DFT results

Ti3Ru2Al (space group P4/mmm, #123) / PET-OMat-S (machine-learned potential) / Hill shear modulus: 69.81 GPa / VRH-averaged elastic modulus E: 183.4 GPa / C11: 258.3 GPa / C12: 126.8 GPa / C13: 129.8 GPa / C33: 196.3 GPa
cubic BaPbO3 (space group Pm-3m) / PBEsol+U / cell volume per atom: 15.7 Å³ per atom [expt.: BaPbO3 (C2/m): volume 15.47 Å³/atom (diffraction)]
InMgTiCl6 (space group P312, #149), lattice fixed to that of InCdTiCl6 / HSE06 / max. atomic spin moment m_s: 0.897 μ_B
Ru2MoNiAl4 (space group P4mm) / PET-OMat-S (machine-learned potential) / compression modulus: 176 GPa
WTiO4 (space group I4_1md, #109), +2.4% biaxial strain in (001), no Poisson relaxation / WC (remark: doubtful: the average over energy may be far from the value at the Fermi level itself, and can even change the other way) / DOS within ~0.4 eV of E_F: 0.529 states/eV per atom
SiGeSb2Se6 (space group R-3), R-3 order with 0% unlike pairs / PBEsol+D3(BJ) (remark: doubtful: it includes the strain energy of another functional's geometry) / ΔE vs. R3 order: 2.568 meV atom⁻¹
PdRh3Ni4As2P2 (space group Fmm2, #42) / PBEsol / cell volume per atom: 12.5 Å³ per atom
hexagonal Ni3Sn, under 4 GPa pressure / r²SCAN / cell length a: 5.213 Å / lattice constant c: 4.183 Å / D_calc: 9.942 g cm⁻³ / ⟨d_NN⟩: 2.525 Å / shortest Sn–neighbor distance in the first coordination shell: 2.607 Å / maximum first-shell bond length around tin: 2.614 Å [expt.: Ni3Sn (hP8, P63/mmc) at ambient pressure: a = 5.29 Å]
Ba2La2CuAgO8 (space group Amm2, #38) / PBEsol+DMFT / maximum long-time d-shell magnetic moment in the paramagnetic phase: 0.008 μ_B / maximum instantaneous local moment of a d shell: 0.420 μ_B
In8N3As4Bi (space group P3m1, #156) / OFR2 / DOS within ~0.4 eV of E_F: 0.171 states/eV per atom
Sc4In3N7 (space group I4/mmm, #139), I4/mmm ordering, 19% unlike pairs / PET-OMat-S+D3(BJ) (machine-learned potential) / ΔE vs. I4mm order: -17.19 meV atom⁻¹
RuPd3Ir2Si3 (space group Imm2, #44) / HSE06 (remark: doubtful: it includes the strain energy of another functional's geometry) / heat of formation: -0.63 eV per atom